Simulation summary

According to PET-MAD-S 1.6+D3(BJ) (machine-learned potential), BSi2P (I-42d) has a C44 of 108.3 GPa, a Poisson's ratio (Voigt–Reuss–Hill average) of 0.227, a H_V (empirical estimate) of 13.01 GPa, a longitudinal wave velocity of the polycrystalline aggregate of 9.464 km/s, a polycrystalline transverse sound velocity of 5.626 km/s and a Debye temperature from elastic wave velocities of 753.0 K.

According to HSE06, PtAl5 (I4/mcm) has a DOS near E_F (about ±0.4 eV) of 0.191 states/eV per atom.

At the PBEsol+DMFT level, AlB2-type manganese diboride (uniaxially strained by -0.75% along [1-100]) shows a calculated VBM–CBM gap of 0.0 eV. When unstrained MnB2 (P6/mmm) is measured, the band gap is 0 eV (a metal, no gap).

At the MACE-MPA-0 (machine-learned potential) level, Mg3Cd3S4Te2 (P3m1) shows a C44 of 12.65 GPa, a Poisson's ratio (Voigt–Reuss–Hill average) of 0.348, a longitudinal wave velocity of the polycrystalline aggregate of 4.051 km/s, a polycrystalline transverse sound velocity of 1.955 km/s and a Debye temperature from elastic wave velocities of 214.3 K.

At the HSE06 level, Li2HfIn3 (P4/mmm) shows a DOS near E_F (about ±0.4 eV) of 0.317 states/eV per atom.

According to HSE06, CaMoAsO6 (P312) has a net spin moment of 0.1 μB/atom.

At the HSE06 level, ZrAgGe2 (P4/nmm) shows a bulk modulus B_0 of 116 GPa.

At the HSE06 level, YFe2GeSi (I4mm) (remark: doubtful: the run may have ended in a false, metastable or unconverged electronic or spin state) shows a net spin moment of 0.5 μB/atom.

At the PBEsol level, B5PAs2Sb2 (Imm2) shows a bulk modulus B_0 of 128 GPa.

At the PET-OMAD-S (machine-learned potential) level, Zr2InZn6 (P6/mmm) shows an E_f of -0.2 eV/atom.

According to LDA, YTi2N3 (I4/mmm) (at 6 GPa) has a cell volume per atom of 11 A^3/atom.

At the PBEsol level, KLaS2 (potassium lanthanum sulfide) (P63/mmc) shows a CBM effective mass of 0.72 m₀.

According to PBEsol, Sr2CdCu (R3m) has an electron-phonon resistivity at 300 K of 18 μΩ cm.

According to PBEsol, LaScIn (P4/nmm) has a cell volume per atom of 29 A^3/atom.

At the PET-OMat-S (machine-learned potential) level, Zn6S3Se2Te (P31m) shows a wavenumber of the lowest-lying optical phonon at the Brillouin zone centre (negative if imaginary) of 55.02 1/cm, an average κ_L at 300 K of 8.612 W m-1 K-1, a 300 K lattice thermal conductivity (LTC) transverse to the c axis of 8.820 W m-1 K-1, a c-axis κ_lat at 300 K of 8.194 W m-1 K-1 and an orientation-averaged phonon thermal conductivity at 300 K for isotopically pure material of 8.894 W m-1 K-1.

According to r2SCAN, TaMoPt2 (Pmmm) has an EPC constant λ of 0.627 and an average distance an electron travels between collisions at 300 K of 5.612 nm.

According to r2SCAN, AgCuZn2 (I-4m2) has a lattice parameter a of 3.729 angstrom, a lattice parameter c of 8.083 angstrom, a density of 8.927 g/cm3 and a mean NN distance of 2.637 angstrom.

According to r2SCAN, K2LiScI2Br4 (I4/m) has a cell volume per atom of 32 A^3/atom.

At the HSE06 level, MgZnSn2As4 (I-4) (+2% biaxial strain in (100), no Poisson relaxation) shows a calculated VBM–CBM gap of 0.7 eV.

According to r2SCAN, NbPd2 (Immm) has a wavenumber of the lowest-lying optical phonon at the Brillouin zone centre (negative if imaginary) of 133.6 1/cm, an EPC constant λ of 0.394 and an average distance an electron travels between collisions at 300 K of 8.046 nm.

According to r2SCAN, TaPd3 (P63/mmc) has an electron-phonon resistivity at 300 K of 25 μΩ cm.

At the HSE06 level, Na3CdF6 (R3) shows a cell volume per atom of 14 A^3/atom.

At the r2SCAN+D3(BJ) level, Ba4Sb3AsO14 (C2/m) shows a CBM effective mass of 0.34 m₀.

According to DD-r2SCANH, Na4BaP2 (R-3m) has a calculated lowest direct bandgap of 2.042 eV.

At the r2SCAN+rVV10 level, AsCrF6 (R-3) shows a cell volume per atom of 12 A^3/atom.

According to r2SCAN, Ti2Pt (I4/mmm) has a cell volume per atom of 16 A^3/atom.

According to HSE06, B2 CoFe (Pm-3m) has a cell volume per atom of 12 A^3/atom. Experimentally, CoFe (Pm-3m) has a volume of 11.66 Å³/atom (diffraction).

According to PBEsol, Ca2AsF (Pmmn) (remark: doubtful) has a direction-averaged optical dielectric constant of 6.975, an average κ_L at 300 K of 4.519 W m-1 K-1, an orientation-averaged phonon thermal conductivity at 300 K for isotopically pure material of 4.548 W m-1 K-1 and a long-wavelength refractive index n_∞ averaged over polarisation directions of 2.641.

According to PBEsol, CsYO2 (R-3m) has a reciprocal of the direction-averaged inverse hole effective mass of 1.040 m₀, an isotropic shear modulus μ (Hill approximation) of 47.78 GPa, a Young's modulus E in the Hill approximation of 121.1 GPa, a C11 of 190.3 GPa and a C12 of 54.72 GPa.

At the PET-MAD-S 1.6+D3(BJ) (machine-learned potential) level, Zn3CdAt8 (P-3m1) shows a C44 of 7.40 GPa, a Γ-point frequency of the computational cell's topmost phonon branch of 148.1 1/cm, an alloy formation enthalpy from the P-3m1 parent compounds CdAt2 and ZnAt2 of 5.320 meV per atom and a Poisson's ratio (Voigt–Reuss–Hill average) of 0.304.

According to LDA, CoCuAl2 (P4/mmm) has a cell volume per atom of 12 A^3/atom.

According to PBEsol, CdSnAsSb (R3m) has a bulk modulus B_0 of 45 GPa.